First-principles data

| Crystal | Symmetry | Theory | Result | experiment |
|---|---|---|---|---|
| åkermanite (dicalcium magnesium disilicate) | - | revTPSS | G (polycrystalline average) 36.9 GPa; Young's modulus (isotropic average) 97.3 GPa; isotropic Poisson's ratio 0.320; single-crystal elastic constant C11 146 GPa; single-crystal elastic constant C12 84.3 GPa; single-crystal elastic constant C13 50.4 GPa | C11 = 175 GPa (295 K, piezoelectric resonance), C13 = 66 GPa (295 K, piezoelectric resonance) |
| scheelite-type lead(II) molybdate | - | PBEsol | G (polycrystalline average) 26.1 GPa; Young's modulus (isotropic average) 70.2 GPa; isotropic Poisson's ratio 0.343; single-crystal elastic constant C11 113 GPa; single-crystal elastic constant C12 69.5 GPa; single-crystal elastic constant C13 54.0 GPa | shear modulus = 24 GPa, Young's modulus = 66 GPa, Poisson's ratio = 0.342 (298 K, Hill average from single-crystal elastic constants, ultrasonic pulse), C11 = 109.2 GPa (single crystal), C12 = 61.9 GPa (single crystal), C13 = 52.8 GPa (experiment of Coquin 1971) |
| cyanospinel potassium tetracyanocadmate | - | PBE+D3 | G (polycrystalline average) 2.74 GPa; Young's modulus (isotropic average) 7.75 GPa; isotropic Poisson's ratio 0.416; single-crystal elastic constant C11 20.5 GPa; single-crystal elastic constant C12 12.8 GPa; single-crystal elastic constant C13 12.8 GPa | - |
| beta-AgI | P63mc | revTPSS | G (polycrystalline average) 4.83 GPa; Young's modulus (isotropic average) 13.7 GPa; isotropic Poisson's ratio 0.416; single-crystal elastic constant C11 34.1 GPa; single-crystal elastic constant C12 25.1 GPa; single-crystal elastic constant C13 22.3 GPa | shear modulus = 4.4 GPa (β), Young's modulus = 12 GPa (β), Poisson's ratio = 0.4 (β), C11 = 29.3 GPa (β, single crystal, 298 K, constant electric field), C12 = 21.3 GPa (wurtzite, 298 K), C13 = 19.6 GPa (β, single crystal, 298 K, constant electric field) |
| Ca3Al2Si3O12 | Ia-3d | LDA | G (polycrystalline average) 108 GPa; Young's modulus (isotropic average) 270 GPa; isotropic Poisson's ratio 0.246; single-crystal elastic constant C11 333 GPa; single-crystal elastic constant C12 98.6 GPa; single-crystal elastic constant C13 98.6 GPa | shear modulus = 106.9 GPa (grossular garnet, 300 K, isotropic average), Poisson's ratio = 0.237 (grossular garnet, 300 K, isotropic average from elastic moduli), C11 = 321.7 GPa (grossular, garnet, single crystal, 298 K, 99 mol% grossular), C12 = 91.2 GPa (grossular, garnet, single crystal, 298 K, 99 mol% grossular) |
| antifluorite magnesium silicide | - | optB88-vdW | G (polycrystalline average) 46.0 GPa; Young's modulus (isotropic average) 108 GPa; isotropic Poisson's ratio 0.168; single-crystal elastic constant C11 117 GPa; single-crystal elastic constant C12 22.7 GPa; single-crystal elastic constant C13 22.7 GPa | shear modulus = 47.6 GPa (Voigt average from measured stiffnesses), Young's modulus = 120 GPa (antifluorite), Poisson's ratio = 0.18, C11 = 121 GPa (single crystal, 298 K, adiabatic), C12 = 22 GPa |
| chalcopyrite copper gallium telluride | I-42d, tetragonal | r2SCAN | G (polycrystalline average) 28.1 GPa; isotropic Poisson's ratio 0.282; single-crystal elastic constant C11 79.5 GPa; single-crystal elastic constant C12 42.7 GPa; single-crystal elastic constant C13 43.0 GPa; single-crystal elastic constant C33 79.4 GPa | - |
| HgTe | F-43m | HSE06 | G (polycrystalline average) 15.6 GPa; Young's modulus (isotropic average) 41.5 GPa; isotropic Poisson's ratio 0.329; single-crystal elastic constant C11 52.6 GPa; single-crystal elastic constant C12 34.5 GPa; single-crystal elastic constant C13 34.5 GPa | shear modulus = 14.7 GPa, Young's modulus = 39.4 GPa (290 K, Hill average from single-crystal stiffnesses), Poisson's ratio = 0.344 (isotropic average of measured elastic constants), C11 = 53.6 GPa (zinc blende, 300 K), C12 = 36.76 GPa (single crystal, 290 K, ultrasonic) |
| antifluorite diberyllium boride | Fm-3m, cubic | HSEsol | G (polycrystalline average) 110 GPa; Young's modulus (isotropic average) 266 GPa; isotropic Poisson's ratio 0.209; single-crystal elastic constant C11 260 GPa; single-crystal elastic constant C12 99.0 GPa; single-crystal elastic constant C13 99.0 GPa | shear modulus = 123 GPa (ceramic, ultrasonic velocity) |
| defect stannite HgIn<sub>2</sub>Te<sub>4</sub> | - | RPBE | G (polycrystalline average) 10.7 GPa; Young's modulus (isotropic average) 26.6 GPa; isotropic Poisson's ratio 0.238; single-crystal elastic constant C11 27.3 GPa; single-crystal elastic constant C12 15.7 GPa; single-crystal elastic constant C13 10.7 GPa | C11 = 43.1 GPa (defect stannite, single crystal, 77 K or room temperature, ultrasonic pulse superposition), C12 = 25.4 GPa (defect stannite, single crystal, 77 K, ultrasonic), C13 = 21.8 GPa (defect stannite, single crystal, 77 K or room temperature, ultrasonic pulse superposition) |
| BaTiSi3O9 | P-6c2 | vdW-DF2 | G (polycrystalline average) 55.7 GPa; Young's modulus (isotropic average) 142 GPa; isotropic Poisson's ratio 0.279; single-crystal elastic constant C11 177 GPa; single-crystal elastic constant C12 62.0 GPa; single-crystal elastic constant C13 73.5 GPa | - |
| δ-molybdenum mononitride | P6<sub>3</sub>mc, hexagonal | r²SCAN+rVV10 | G (polycrystalline average) 208 GPa; Young's modulus (isotropic average) 525 GPa; isotropic Poisson's ratio 0.261; single-crystal elastic constant C11 563 GPa; single-crystal elastic constant C12 254 GPa; single-crystal elastic constant C13 230 GPa | shear modulus = 190 GPa (ultrasonic sound velocities) |
| tetragonal CsPb<sub>2</sub>Br<sub>5</sub> | - | MS2 | G (polycrystalline average) 8.69 GPa; Young's modulus (isotropic average) 21.8 GPa; isotropic Poisson's ratio 0.251; single-crystal elastic constant C11 32.8 GPa; single-crystal elastic constant C12 19.1 GPa; single-crystal elastic constant C13 7.8 GPa | - |
| MgFe2O4 | Imma | BEEF-vdW | G (polycrystalline average) 72.1 GPa; Young's modulus (isotropic average) 187 GPa; isotropic Poisson's ratio 0.297 | MgFe2O4 (alloy, Fd-3m): shear modulus = 80.1 GPa (ultrasonics at 300 MPa) |
| barium manganese fluoride | Cmc2<sub>1</sub>, orthorhombic | vdW-DF2 | G (polycrystalline average) 20.4 GPa; Young's modulus (isotropic average) 54.3 GPa; isotropic Poisson's ratio 0.328; single-crystal elastic constant C11 119 GPa; single-crystal elastic constant C12 38.2 GPa; single-crystal elastic constant C13 54.9 GPa | - |
| auricupride (Cu<sub>3</sub>Au) | - | PBE+D3 | G (polycrystalline average) 57.5 GPa; Young's modulus (isotropic average) 155 GPa; isotropic Poisson's ratio 0.345; single-crystal elastic constant C11 211 GPa; single-crystal elastic constant C12 144 GPa; single-crystal elastic constant C13 144 GPa | C11 = 190.7 GPa (fcc, single crystal, ordered), C12 = 138.3 GPa (single crystal); Cu3Au (fcc, Fm-3m): Young's modulus = 114.74 GPa (polycrystal) |
| chalcopyrite zinc tin arsenide | - | LDA | G (polycrystalline average) 34.6 GPa; Young's modulus (isotropic average) 88.3 GPa; isotropic Poisson's ratio 0.276; single-crystal elastic constant C11 95.4 GPa; single-crystal elastic constant C12 51.1 GPa; single-crystal elastic constant C13 50.4 GPa | Young's modulus = 98 GPa |
| yttrium nickel borocarbide | I4/mmm, tetragonal | r²SCAN+D3 | G (polycrystalline average) 83.8 GPa; Young's modulus (isotropic average) 220 GPa; isotropic Poisson's ratio 0.316; single-crystal elastic constant C11 308 GPa; single-crystal elastic constant C12 151 GPa; single-crystal elastic constant C13 148 GPa | C11 = 294 GPa (300 K, ultrasound), C12 = 143.9 GPa (77 K, ultrasonic phase method), C13 = 125 GPa (300 K, ultrasound) |
| cubic Y2O3 | Ia-3 | PBE+D3 | G (polycrystalline average) 62.8 GPa; Young's modulus (isotropic average) 164 GPa; isotropic Poisson's ratio 0.309; single-crystal elastic constant C11 213 GPa; single-crystal elastic constant C12 108 GPa; single-crystal elastic constant C13 108 GPa | shear modulus = 65 GPa, Young's modulus = 173 GPa (cubic), Poisson's ratio = 0.299 (polycrystal, 99.7% dense, ultrasonic), C11 = 233 GPa (cubic, single crystal, 298 K), C12 = 112.4 GPa (single crystal, 295 K, Brillouin spectroscopy) |
| Ti<sub>2</sub>CS MAX phase | - | B3LYP | G (polycrystalline average) 125 GPa; Young's modulus (isotropic average) 305 GPa; isotropic Poisson's ratio 0.218; single-crystal elastic constant C11 324 GPa; single-crystal elastic constant C12 115 GPa; single-crystal elastic constant C13 93.9 GPa | shear modulus = 128 GPa (hexagonal MAX phase, polycrystal, 298 K, sound velocities), Young's modulus = 292 GPa (hexagonal MAX phase, polycrystal, 298 K, sound velocities), Poisson's ratio = 0.16 (211 MAX phase) |
| layered perovskite distrontium ruthenate | - | r²SCAN+D4 | G (polycrystalline average) 79.4 GPa; Young's modulus (isotropic average) 202 GPa; isotropic Poisson's ratio 0.274; single-crystal elastic constant C11 321 GPa; single-crystal elastic constant C12 63.7 GPa; single-crystal elastic constant C13 80.0 GPa | shear modulus = 66.79 GPa (single crystal, 295 K), C11 = 232 GPa (single crystal, 300 K, resonant ultrasound spectroscopy), C12 = 106 GPa (single crystal, 300 K, resonant ultrasound spectroscopy), C13 = 71 GPa (300 K, resonant ultrasound spectroscopy) |
| β-gallium(II) sulfide | - | r²SCAN+D4 | G (polycrystalline average) 22.2 GPa; Young's modulus (isotropic average) 55.2 GPa; isotropic Poisson's ratio 0.240; single-crystal elastic constant C11 123 GPa; single-crystal elastic constant C12 32.1 GPa; single-crystal elastic constant C13 9.5 GPa | C11 = 157 GPa (β, single crystal, Brillouin scattering), C12 = 33 GPa (295 K, ultrasound), C13 = 15 GPa (β, single crystal, Brillouin scattering) |
| wurtzite cadmium selenide | P6<sub>3</sub>mc, hexagonal | vdW-DF2 | G (polycrystalline average) 12.4 GPa; Young's modulus (isotropic average) 33.5 GPa; isotropic Poisson's ratio 0.351; single-crystal elastic constant C11 55.1 GPa; single-crystal elastic constant C12 31.4 GPa; single-crystal elastic constant C13 25.4 GPa | shear modulus = 15.3 GPa, Young's modulus = 42.17 GPa (polycrystal, 295 K, from pulse-echo speeds of sound), Poisson's ratio = 0.37, C11 = 74.1 GPa (hexagonal, single crystal, 298 K), C12 = 45.16 GPa (hexagonal, single crystal, 298 K), C13 = 39.3 GPa (at room temperature, on a single crystal) |
| antifluorite beryllium carbide | - | HSE06 | G (polycrystalline average) 248 GPa; Young's modulus (isotropic average) 537 GPa; isotropic Poisson's ratio 0.0806; single-crystal elastic constant C11 613 GPa; single-crystal elastic constant C12 13.6 GPa; single-crystal elastic constant C13 13.6 GPa | Young's modulus = 350 GPa (cubic, 293 K), Poisson's ratio = 0.1 (ceramic, 298 K, hot pressed, 92% dense, 90-96% pure) |
| zircon dysprosium vanadate | - | vdW-DF2 | G (polycrystalline average) 49.5 GPa; Young's modulus (isotropic average) 131 GPa; isotropic Poisson's ratio 0.326; single-crystal elastic constant C11 232 GPa; single-crystal elastic constant C12 42.9 GPa; single-crystal elastic constant C13 78.9 GPa | C11 = 242 GPa (tetragonal I4_1/amd, 298 K, Brillouin scattering), C12 = 50 GPa |
| BaV<sub>6</sub>O<sub>11</sub> | P6<sub>3</sub>/mmc, hexagonal | LDA | G (polycrystalline average) 107 GPa; Young's modulus (isotropic average) 277 GPa; isotropic Poisson's ratio 0.300; single-crystal elastic constant C11 392 GPa; single-crystal elastic constant C12 179 GPa; single-crystal elastic constant C13 156 GPa | - |
| manganese aluminum oxide spinel | - | r²SCAN+rVV10 | G (polycrystalline average) 82.0 GPa; Young's modulus (isotropic average) 217 GPa; isotropic Poisson's ratio 0.322; single-crystal elastic constant C11 280 GPa; single-crystal elastic constant C12 165 GPa; single-crystal elastic constant C13 165 GPa | shear modulus = 88.7 GPa (single crystal, Brillouin scattering), C11 = 271.3 GPa (single crystal, Brillouin scattering), C12 = 164.8 GPa (single crystal, Brillouin scattering) |
| hexagonal close-packed thulium | - | vdW-DF2 | G (polycrystalline average) 28.3 GPa; Young's modulus (isotropic average) 70.3 GPa; isotropic Poisson's ratio 0.243; single-crystal elastic constant C11 83.4 GPa; single-crystal elastic constant C12 28.2 GPa; single-crystal elastic constant C13 24.8 GPa | shear modulus = 30.5 GPa (hexagonal), Young's modulus = 74 GPa (hcp, 300 K), Poisson's ratio = 0.213 (hcp, 300 K), C11 = 92.5 GPa (ultrasonic velocities at room temperature), C12 = 33.5 GPa (ultrasonic velocities at room temperature) |
| chalcopyrite ZnSiP2 | I-42d | OFR2 | G (polycrystalline average) 56.9 GPa; Young's modulus (isotropic average) 142 GPa; isotropic Poisson's ratio 0.245; single-crystal elastic constant C11 145 GPa; single-crystal elastic constant C12 63.0 GPa; single-crystal elastic constant C13 68.1 GPa | - |
| lime (CaO) | - | vdW-DF-cx | G (polycrystalline average) 80.8 GPa; Young's modulus (isotropic average) 196 GPa; isotropic Poisson's ratio 0.214; single-crystal elastic constant C11 232 GPa; single-crystal elastic constant C12 55.5 GPa; single-crystal elastic constant C13 55.5 GPa | shear modulus = 81 GPa (rock salt, 298 K, Hill average of single-crystal constants, ultrasonic pulse), Young's modulus = 200 GPa (ceramic), Poisson's ratio = 0.218 (rock salt, 298 K, Hill average of single-crystal constants, pulse ultrasonics), C11 = 224 GPa (cubic), C12 = 60 GPa |
| 2H-aluminum nitride | - | OFR2 | G (polycrystalline average) 123 GPa; Young's modulus (isotropic average) 306 GPa; isotropic Poisson's ratio 0.248; single-crystal elastic constant C11 386 GPa; single-crystal elastic constant C12 136 GPa; single-crystal elastic constant C13 103 GPa | shear modulus = 131 GPa (ceramic, average over several tests, plate impact tests), Young's modulus = 350 GPa (hexagonal, ceramic), Poisson's ratio = 0.26, C11 = 410 GPa, C12 = 140 GPa, C13 = 99 GPa |
| natalyite (NaVSi<sub>2</sub>O<sub>6</sub>) | - | r²SCAN+D4 | G (polycrystalline average) 75.6 GPa; Young's modulus (isotropic average) 189 GPa; isotropic Poisson's ratio 0.251; single-crystal elastic constant C11 234 GPa; single-crystal elastic constant C12 94.1 GPa; single-crystal elastic constant C13 56.3 GPa | - |